{"formula": "rock-salt germanium monoselenide", "xc": "DFT (r2SCAN)", "heat of formation [eV per atom]": -0.1, "expt.": "GeSe (Pnma): formation enthalpy -50.3 kJ/mol (298.15 K, fluorine combustion calorimetry)"}
{"formula": "orthorhombic TlF", "sg": "Pbcm", "xc": "HSEsol", "heat of formation [eV per atom]": -1.7, "expt.": "formation enthalpy -325 kJ/mol (298 K)"}
{"formula": "MgMnSe2", "sg": "I-42d", "xc": "r2SCAN+rVV10", "density ρ [g/cm³]": 3.89, "energy relative to the most stable decomposition products [meV/atom]": 29, "cohesive energy [eV per atom]": 3.84}
{"formula": "Ra2HgBr6", "sg": "Fm-3m", "xc": "hybrid DFT (HSE06)", "computed smallest direct band-gap energy E_g,dir [eV]": 2.70}
{"formula": "chalcopyrite-type zinc silicon phosphide", "xc": "G0W0 from r2SCAN", "smallest direct energy gap from single-shot GW with r²SCAN orbitals and eigenvalues [eV]": 2.12, "direct QP gap minus fundamental QP gap (G_0W_0 from r2SCAN) [eV]": 0.00, "expt.": "smallest direct gap 2.96 eV (chalcopyrite, 298 K, at Gamma)"}
{"formula": "spinel Co2TiO4", "sg": "Fd-3m", "xc": "r2SCAN+rVV10", "largest site-resolved magnetic moment [μ_B]": 2.54, "μ_0M_s [T]": 0.00, "expt.": "Co2TiO4 (alloy, Fd-3m): ordered moment 2.11 μB (for Co, 1.6 K, neutron powder diffraction)"}
{"formula": "Rb4CrS4", "sg": "P-421c", "xc": "DFT (PBE)", "net spin moment [Bohr magnetons per atom]": 0.0}
{"formula": "NiPS", "sg": "P2/c", "xc": "DFT (r2SCAN)", "net spin moment [Bohr magnetons per atom]": 0.0}
{"formula": "MgAu6Sb", "sg": "P4/mmm", "xc": "DFT (r2SCAN)", "remark": "metallic, and in good metals electrons carry most of the heat", "Debye-averaged speed of sound [km s⁻¹]": 0.88, "maximum speed of sound in any direction [km s⁻¹]": 3.26, "min. single-crystal sound speed (all directions) [km s⁻¹]": 0.44, "polycrystalline acoustic impedance [MRayl]": 44.8, "minimum lattice thermal conductivity at room temperature (Cahill model) [W/m·K]": 0.36}
{"formula": "K5IO6", "sg": "P31m", "xc": "DFT (r2SCAN)", "heat of formation [eV per atom]": -1.3}
{"formula": "KSi2BS6", "sg": "P1", "case": "wavelength: 1064", "xc": "at 1064 nm, r2SCAN carried to HSE06's gap by Miller's rule", "highest phase-matchable effective SHG coefficient at 1064 nm [pm/V]": 0.00, "d_eff²/n³ for phase-matched SHG at 1064 nm [pm²/V²]": 0.00, "Kurtz–Perry effective NLO coefficient d_KP at a fundamental wavelength of 1064 nm [pm/V]": 8.45, "max. d_SHG (all polarizations parallel, λ = 1064 nm) [pm/V]": 14.44}
{"formula": "EuNi5As3", "sg": "Cmcm", "xc": "DFT (r2SCAN)", "density ρ [g/cm³]": 8.44, "energy relative to the most stable decomposition products [meV/atom]": -55, "cohesive energy [eV per atom]": 4.36, "total DOS at the Fermi energy [per eV per atom]": 0.55}
{"formula": "V2N", "sg": "Pnnm", "xc": "DFT (PBEsol)", "net spin moment [Bohr magnetons per atom]": 0.0}
{"formula": "Lu4BiO4Br", "sg": "Imma", "case": "gap: HSE06, wavelength: 589, thickness: 500", "xc": "r2SCAN with independent particles and HSE06's gap, where absorption reaches 1 per μm", "absorption onset (α = 1 μm⁻¹) [eV]": 1.84}
{"formula": "Li7V2O2Cl9", "sg": "P-1", "xc": "r2SCAN+U+rVV10", "heat of formation [eV per atom]": -2.0}
{"formula": "Cs2TeF6", "sg": "Fm-3m", "xc": "hybrid DFT (HSE06)", "computed smallest direct band-gap energy E_g,dir [eV]": 5.51, "density ρ [g/cm³]": 3.92, "energy relative to the most stable decomposition products [meV/atom]": 60}